Calculated properties

With PBE, we obtain for ordered Hf0.5Zr0.5TaSi2 (No. 25) (+2% biaxial strain in the (001) plane, other dimensions held) an average DOS within approximately ±0.2 eV of the Fermi level of 0.446 states/eV per atom and a mean in-plane stress (negative in compression) of 6.508 GPa.
Calculations on W2MoCrC4 (Cm) with SCAN (remark: doubtful: it includes the strain energy of another functional's geometry) yield a formation energy from the elements of -0.02 eV per atom.
With PBEsol, we obtain for Cd2PI (No. 160) (-1.5% biaxial strain in the (0001) plane) a relative change in the (0001) interplanar spacing of 0.963 %.
Calculations on Mn2Co4GeSb (R-3m) (-3% biaxial strain in the (0001) plane) with PET-OMat-S (machine-learned potential) yield a strain energy of 26.74 meV per atom and a mean in-plane stress (negative in compression) of -11.62 GPa.
Calculations on In3GaP4 (Cm) (+1% uniaxial strain along [001], other dimensions held) with vdW-DF yield a computed minimum direct band gap of 0.656 eV. When In0.75Ga0.25P (P63mc) is measured, the band gap is 1.6 eV (nanostructure, 10 K, photoluminescence assigned to band-to-band emission).
With PET-OMat-S (machine-learned potential), we obtain for Mo2NbTi (No. 12) (remark: without LO-TO splitting) a top zone-centre optical mode of 247 1/cm.
Calculations on orthorhombic silicon(IV) selenide (No. 72) (-1.5% biaxial strain in the (100) plane) with LDA (remark: doubtful: it relaxed to a cell whose proportions differ from the given one's by over 8%) yield a computed minimum direct band gap of 1.413 eV.
Calculations on SrSnHf2O6 (P4/mmm) (at 4 GPa) with PBEsol yield a cell volume per atom of 13.6 Å³/atom.
Calculations on In3GaS6 (R3) with PET-OMAD-S+D3(BJ) (machine-learned potential) (remark: without LO-TO splitting) yield a top zone-centre optical mode of 360 1/cm.
With r2SCAN, we obtain for ordered Na0.5Li0.5YSe2 (No. 8) a directionally averaged hole effective mass (harmonic mean) of 0.467 m0.
Calculations on Sn4CuCo6 (No. 166) with PBE yield a largest local spin magnetic moment μ_spin of 0.860 Bohr magnetons.
With PBEsol, we obtain for B20 MnSi (P213) (+1.2% uniaxial strain along [110]) a total magnetic moment per atom of 0.46 μB per atom. In the lab, unstrained MnSi (B20, P213) shows a saturation moment per atom of 0.2 μB (spontaneous moment per Mn; helimagnetic in zero field).
With PBEsol, we obtain for Al5GaN3As3 (No. 156) (on the lattice of GaAl5N3P3) an incompressibility of 129 GPa.
Calculations on beta′-ZnAg with PBEsol yield a cell volume per atom of 15.1 Å³/atom. Experiment gives it a volume of 15.72 Å³/atom (diffraction).
With r2SCAN, we obtain for AgCoRhNb (No. 47) an average DOS within approximately ±0.2 eV of the Fermi level of 0.234 states/eV per atom and a ⟨v_F⟩ of 3.984 10⁵ m/s.
With PBE+D3, we obtain for elpasolite cesium lanthanum lithium bromide (remark: doubtful: it includes the strain energy of another functional's geometry) a formation energy from the elements of -2.14 eV per atom.